DFT results

crystal	symmetry	case	method	remark	result	measured
ZnSiN2	R-3m, No. 166	-	DFT (PBE)	-	directionally averaged hole effective mass (harmonic mean) 0.676 m0	-
Al2RhRu	P4/mmm, No. 123	+1% uniaxial strain along [110]	DFT (PBE)	-	lattice constant a 3.013 Å; unit-cell edge length c 5.986 Å; crystal density 7.884 g/cm3; mean nearest-neighbor separation 2.582 Å; minimum distance from Rh to its nearest neighbors 2.615 Å; distance from rhodium to the furthest atom in its first coordination sphere 2.636 Å	-
WTiO5	Pmn21, No. 31	+6.75% shear strain between [010] and [001]	r2SCAN meta-GGA	-	mean nearest-neighbor separation 1.809 Å; minimum distance from W to its nearest neighbors 1.761 Å; distance from tungsten to the furthest atom in its first coordination sphere 2.115 Å	-
CoMoS2Se2	Cm	-	DFT-LDA	-	mean atomic volume 17.3 Å³/atom	-
NaMgAs	P4/nmm	+1.2% biaxial strain in the (001) plane	PBE0@PBE	-	calculated band-gap energy 2.24 eV	-
NiCu	P4/mmm, No. 123	-	PET-OMat-S (machine-learned potential)	-	formation energy per atom 0.01 eV atom⁻¹	-
Al3Co	P4/mmm, No. 123	-	DFT (PBEsol)	-	crystal density 4.333 g/cm3; mean nearest-neighbor separation 2.559 Å; lattice constant a 3.116 Å; unit-cell edge length c 5.522 Å; average distance from the Al site to its 10 nearest neighbors 2.651 Å	-
B1 NaCl	-	-	DFT (PBE)	-	static dielectric constant ε_0 6.2	static permittivity 6 (single crystal, 298 K)
MoSeTe	P-6m2	+2% biaxial strain in the (0001) plane, other dimensions held	DFT-LDA	-	calculated minimum direct band gap 0.421 eV	-
BiK3SbCl9	P3m1, No. 156	-	RPBE	-	directionally averaged hole effective mass (harmonic mean) 0.956 m0	-
antifluorite PbMg2	-	at 4.5 GPa	HSE06+D3(BJ)	-	calculated minimum direct band gap 1.224 eV	-
AlScO3	R3c, No. 161	at 6 GPa	DFT-LDA	-	mean atomic volume 9.1 Å³/atom	AlScO3 (Pnma) at ambient pressure: volume 9.30 Å³/atom (283 K, diffraction)
SnMn6O8	Immm, No. 71	-	PBE+U	-	mean atomic volume 15.4 Å³/atom	-
Al8CoY2	P4/mmm, No. 123	on the lattice of Y2CoGa8	r2SCAN+rVV10	-	mean density of states in a window of roughly ±0.4 eV centred on E_F 0.295 states/eV per atom	-
Pt3Ti3GeSi2	P-6, No. 174	-	DFT (PBE)	-	mean atomic volume 15.3 Å³/atom	-
Ge3Si	P3m1, No. 156	+1.5% biaxial strain in the (0001) plane	r2SCAN meta-GGA	-	calculated minimum direct band gap 0.261 eV	-
TiSnBa2O6	P4/mmm, No. 123	at 8 GPa	CHGNet 0.3.0 (machine-learned potential)	-	mean atomic volume 13.3 Å³/atom	-
rutile MgF2	P42/mnm	+1% biaxial strain in the (001) plane	HSE06@PBE	-	calculated minimum direct band gap 9.034 eV	unstrained MgF2 (P42/mnm): band gap 12.4 eV (reflectance)
TiHf2Se6	-	nanosheet, -1% uniaxial strain along a shortest lattice vector	r2SCAN meta-GGA	-	strain-induced change in total energy 1.022 meV atom⁻¹; uniaxial stress as force per unit width (positive for tension) -0.755 N/m	-
Zn3Y2Sb4	P-43m, No. 215	at 1 GPa	DFT (PBE)	-	mean atomic volume 32.3 Å³/atom	-
SnSi5C3Ge3	P3m1, No. 156	-	DFT-LDA	-	mean density of states in a window of roughly ±0.4 eV centred on E_F 0.137 states/eV per atom	-
Ba2AlNbO6	P4/mmm	-	DFT (PBE)	doubtful	conduction-band effective mass 0.43 m0	-
Al2GaBN4	Pm, No. 6	-	rSCAN	-	conduction-band effective mass 0.33 m0	-
ZnSn2MgO4	P4mm, No. 99	-	DFT-LDA	-	conduction-band effective mass 0.50 m0	-
Sc2SeTe2	-	sheet	PET-OMat-S (machine-learned potential)	-	wavenumber of the lowest-lying optical phonon at the Brillouin zone centre (negative if imaginary) 45.11 1/cm	-
Zn3SiO5	P4/nmm, No. 129	+0.5% biaxial strain in the (001) plane	DFT (PBE)	-	relative change in the (001) interplanar spacing -0.512 %	-
SiSn	P3m1, No. 156	-	DFT (PBEsol)	-	mean atomic volume 26.7 Å³/atom	-
Lu2Ge2O5	P-3m1, No. 164	at 3 GPa	DFT (PBE)	-	conduction-band effective mass 0.37 m0	-
Ga2SeS	P-6m2, No. 187	-2.4% biaxial strain in the (0001) plane	r2SCAN+rVV10	doubtful	conduction-band effective mass 0.64 m0	-
AlGaN2	P3m1, No. 156	-	DFT (PBE)	-	static dielectric constant ε_0 9.8	-
rutile HfO2	-	-	DFT (PBE)	-	conduction-band effective mass 0.77 m0	-
HfTi2SrO6	R32, No. 155	at 6 GPa	r2SCAN meta-GGA	-	calculated band-gap energy 0.00 eV	-